First-principles data

DFT-PBE predicts that InGaPSb (space group R3m) (-2.4% uniaxial strain along [0001]) has a unit-cell parameter a of 4.313 Å, a lattice constant c of 20.93 Å, a calculated density of 4.982 g cm⁻³, an average distance from each atom to its closest neighbor of 2.576 Å, a distance from gallium to the closest atom in its first coordination shell of 2.562 Å and a longest Ga bond length in the first coordination shell of 2.656 Å.
SevenNet-0 (machine-learned potential) predicts that Co4GaBi (space group P-6m2) has an atomic volume of 13.7 Å³/atom.
DFT-r2SCAN gives PbFe2TiO6 (space group R3) a largest single-site spin moment (m_max) of 3.952 μ_B.
DFT-PBEsol gives SrCaHfTiO6 (space group I-4) a calculated density of 6.108 g cm⁻³, an average distance from each atom to its closest neighbor of 2.076 Å, a unit-cell parameter a of 5.525 Å, a lattice constant c of 8.016 Å and a mean Ti-site bond distance (CN = 6) of 1.957 Å.
PET-MAD-S 1.6+D3(BJ) (machine-learned potential) gives GeSn3S5Se3 (space group Pm) (-0.8% biaxial strain in the (001) plane) an energy difference ΔE with respect to the unstrained lattice of 1.472 meV atom⁻¹ and a direction-averaged in-plane stress σip (positive for tension) of -1.288 GPa.
DFT-PBE gives BST 50/50 (BaSrTi2O6) (space group I4mm) (remark: doubtful) a hole effective mass (harmonic mean over directions) of 1.159 m0.
DFT-PBEsol predicts that Pb2Cd2SeTe3 (space group Pmmm) (remark: doubtful) has a density of states within about 0.2 eV of the Fermi energy of 0.213 states/eV per atom.
DFT-r2SCAN gives rock-salt sodium fluoride (-2% biaxial strain in the (001) plane) a direction-averaged in-plane stress σip (positive for tension) of -3.435 GPa.
DFT-PBE predicts that TiTa8AlC6 (space group P-6m2) has a total magnetic moment per atom of 0.03 μ_B/atom.
HSE06@PBE gives SrAl2ZrO6 (space group R32) (at 12 GPa) a calculated E_gap of 5.63 eV.
DFT-PBEsol predicts that ZrSi (space group Cmmm) (started as Pmm2) has an atomic volume of 17.5 Å³/atom. As measured, ZrSi (Cmcm) has a volume of 17.49 Å³/atom (diffraction).
PET-MAD-S 1.6 (machine-learned potential) predicts that In2AlP2As (space group P3m1) (remark: without LO-TO splitting) has a highest optical phonon frequency at Γ of 384 cm^-1.